HSE predicts that neutral scandium on the bismuth site (Sc_Bi) (3-fold site) in Ba3Sc2Bi4 (C2/m) (supercell of 27 atoms) has a calculated largest gap near EF of 0.609 eV, a calculated HOMO-LUMO gap of 0.609 eV, a total spin moment per cell of 4 μ_B and a largest local spin magnetic moment μ_spin of 0.893 μ_B. B3PW91 gives cesium substituting for potassium (Cs_K) in KBS2 (potassium metathioborate) (R-3c) (on 1 of 6 sublattice sites) a calculated largest gap near EF of 4.211 eV and a calculated HOMO-LUMO gap of 4.211 eV. HSE gives the neutral zinc vacancy (V_Zn) (site 1 of 3) in ordered Mg0.4Zn0.6S0.8Se0.2 (Imm2) (supercell of 30 atoms) (remark: doubtful: the moment doesn't fit the electron count, so bands are partly filled on this k-mesh) a calculated largest gap near EF of 3.020 eV, a calculated HOMO-LUMO gap of 0.000 eV, a total spin moment per cell of 1 μ_B and a largest local spin magnetic moment μ_spin of 0.207 μ_B. MS0 predicts that boron substituting for germanium (B_Ge) in clinopyroxene magnesium metagermanate (12.5% B doping) (remark: doubtful) has a calculated largest gap near EF of 2.274 eV. In experiments on undoped MgGeO3 (Pbca), the optical gap is 5.68 eV (polycrystal, 295 K, diffuse reflectance). evGW0@r2SCAN gives the neutral bromine vacancy (V_Br) (site 3 of 3) in Sr4BiBr5 (C2/m) (supercell of 30 atoms) a calculated largest gap near EF of 1.530 eV and a calculated HOMO-LUMO gap of 1.530 eV. optB88-vdW gives the neutral magnesium vacancy (V_Mg) (6-fold site) in MgZnSnO4 (Cm) (supercell of 28 atoms) a calculated largest gap near EF of 0.718 eV and a calculated HOMO-LUMO gap of 0.000 eV. HSE predicts that gold substituting for silver (Au_Ag) (site 2 of 2) in LiAg2SbSe4 (I-4) (on 1 of 8 sublattice sites) (remark: doubtful) has a calculated largest gap near EF of 1.010 eV. GGA-PBEsol gives carbon substituting for oxygen (C_O) (4-fold site) in perovskite YGaO3 (Pnma) (on 1 of 24 sublattice sites) (remark: doubtful) a calculated largest gap near EF of 1.680 eV. r2SCAN50 predicts that tungsten substituting for arsenic (W_As) in Ge2As2Te5 (P-3m1) (on 1 of 8 sublattice sites) has a calculated largest gap near EF of 1.786 eV, a calculated HOMO-LUMO gap of 1.786 eV, a total spin moment per cell of 3 μ_B and a largest local spin magnetic moment μ_spin of 2.246 μ_B. GGA-PBEsol predicts that the neutral indium vacancy (V_In) (site 2 of 4) in ordered InP0.75Sb0.25 (P1) (supercell of 32 atoms) has a calculated largest gap near EF of 0.232 eV and a calculated HOMO-LUMO gap of 0.000 eV. HSE gives nitrogen substituting for sulfur (N_S) in a sheet of HfSn2S2Se4 (on 1 of 6 sublattice sites) a calculated largest gap near EF of 1.002 eV and a calculated HOMO-LUMO gap of 0.000 eV. MVS predicts that RaPo (Fm-3m) has a calculated largest gap near EF of 2.502 eV and a calculated HOMO-LUMO gap of 2.502 eV.